DFT results

Within PET-MAD-S 1.6 (machine-learned potential), Ca4Po3Te [Pm-3m] (+2.4% biaxial strain in the (001) plane) is found to have a volume of 35.4 Å³ per atom.

Within PET-MAD-S 1.6 (machine-learned potential), rhombohedral ordered CdS0.2Se0.6Te0.2 [R3m] (-1.2% uniaxial strain along [11-20]) is found to have a volume of 29.2 Å³ per atom.

orthorhombic K3H2F [Immm] (at 3 GPa) was studied in r2SCAN+D3(BJ), where its volume equals 18.3 Å³ per atom.

cubic YNbO4 [F-43m] was studied in BEEF-vdW, where its volume equals 32.7 Å³ per atom. As measured, YNbO4 (C2/c) has a volume of 12.36 Å³/atom (diffraction).

triclinic NaAlSnTeSe3 [P1] was studied in DFT (r2SCAN), where its volume equals 31.6 Å³ per atom.

Within DFT (r2SCAN), rock-salt CaO [Fm-3m] is found to have a volume of 13.8 Å³ per atom. As measured, CaO (Fm-3m) has a volume of 13.94 Å³/atom (298 K, diffraction).

cubic YbNi4Au [F-43m] was studied in DFT (PBEsol) (remark: doubtful), where its volume equals 13.3 Å³ per atom.

Al3As2Sb [I-4m2] (+2.25% biaxial strain in the (110) plane) was studied in DFT (PBEsol), where its volume equals 25.4 Å³ per atom.

tetragonal Al3Si2N3O4 [I-4m2] was studied in DFT (r2SCAN), where its volume equals 8.8 Å³ per atom.

Tl2CdZnF6 [P4/mmm] (at 4 GPa) was studied in PBEsol+U, where its volume equals 14.7 Å³ per atom.

Ru4Al3Ge [Pmmm] was studied in HISS+SOC, where its volume equals 13.0 Å³ per atom.

Pb4SnSe5 [C2/m] was studied in PET-MAD-S 1.6 (machine-learned potential), where its volume equals 29.2 Å³ per atom.

Within Stillinger-Weber (force field), tetragonal CdHg2S3 [I-4m2] is found to have a volume of 25.0 Å³ per atom.

Within optPBE-vdW, rhombohedral KNbO3 [R3m] is found to have a volume of 13.4 Å³ per atom. When KNbO3 (P4mm) is measured, the volume is 12.98 Å³/atom (diffraction).

Within hybrid DFT (HSE06), orthorhombic ZrMnFeP2 [F222] is found to have a volume of 12.6 Å³ per atom.

orthorhombic HfPd5 [Cmmm] was studied in HSE12s, where its volume equals 15.6 Å³ per atom.